Computed values

Ti$_{3}$AlO (Cmcm) by r2SCAN → volume 14 Å³ per atom
C9H10F6O5 (P21) by r2SCAN+rVV10 → volume 10 Å³ per atom
BaCo2SbF8 (P-1) by r2SCAN+U → volume 15 Å³ per atom
C3H3F3LiNO3S (P2_1/c) by r2SCAN+rVV10 → volume 12 Å³ per atom [lab value: volume 12.71 Å³/atom (173 K, diffraction)]
CuAl (P4/mmm) by r2SCAN → volume 13 Å³ per atom [lab value: CuAl (C2/m): volume 14.03 Å³/atom (diffraction)]
Y$_{5}$Ag$_{2}$Sb (I4/mcm) by r2SCAN → volume 27 Å³ per atom
KRhZnH$_{6}$ (P312) by r2SCAN → volume 12 Å³ per atom
ScHf$_{5}$N$_{4}$ (C2/m) by r2SCAN → volume 14 Å³ per atom
Ba$_{2}$Zn$_{3}$Ga$_{4}$Sn (P$\bar{4}$m2) by r2SCAN → volume 23 Å³ per atom
ZrFe4Ga (F-43m) by r2SCAN → volume 14 Å³ per atom
ScMgNb (P4/nmm) by r2SCAN → volume 22 Å³ per atom
La3Cu2S6 (I4/mmm) by r2SCAN → volume 22 Å³ per atom
TlMgPuBr6 (P-31c) by r2SCAN+U → volume 36 Å³ per atom
MgRuB$_{2}$ (Pnma) by r2SCAN → volume 11 Å³ per atom
Cr$_{2}$NiIr$_{9}$ (P4/mmm) by r2SCAN → volume 14 Å³ per atom
C$_{4}$H$_{12}$CaO$_{10}$ (P$\bar{1}$) by r2SCAN+rVV10 → volume 9 Å³ per atom [lab value: volume 8.90 Å³/atom (293 K, diffraction)]
SmPu$_{2}$O$_{6}$ (P$\bar{3}$m1) by r2SCAN → volume 13 Å³ per atom
YRh4In (F-43m) by r2SCAN → volume 17 Å³ per atom
CaCdSi2O6 (P-1) by r2SCAN → volume 13 Å³ per atom
HoPdGe (Pmmn) by r2SCAN → volume 19 Å³ per atom
Cs$_{3}$Bi$_{3}$NpSe$_{8}$ (R$\bar{3}$m) by r2SCAN+rVV10 → volume 35 Å³ per atom
BaSr$_{5}$ (P$\bar{6}$2m) by r2SCAN → volume 58 Å³ per atom
K$_{2}$Sm$_{2}$PaSe$_{6}$ (C2/m) by r2SCAN+rVV10 → volume 32 Å³ per atom
Ag5AuTe6 (P-1) by r2SCAN+rVV10 → volume 26 Å³ per atom
Rb$_{4}$Cl$_{3}$F (Cmmm) by r2SCAN+rVV10 → volume 32 Å³ per atom
Pb$_{2}$In$_{3}$PaSe$_{6}$ (C2/m) by r2SCAN+rVV10 → volume 30 Å³ per atom
MgZr$_{3}$Co$_{8}$ (R3m) by r2SCAN → volume 14 Å³ per atom
strontium dicarbide (Immm) by r2SCAN → volume 20 Å³ per atom [lab value: SrC2 (I4/mmm): volume 19.09 Å³/atom (diffraction)]
MnFeAs4 (P2/m) by r2SCAN → volume 17 Å³ per atom
caesium zinc phosphate (Pnma) by r2SCAN → volume 17 Å³ per atom [lab value: volume 16.92 Å³/atom (diffraction)]
Ag$_{4}$MnCl$_{6}$F (F$\bar{4}$3m) by r2SCAN+U+rVV10 → volume 27 Å³ per atom
PaCo$_{5}$P$_{2}$ (Immm) by r2SCAN → volume 12 Å³ per atom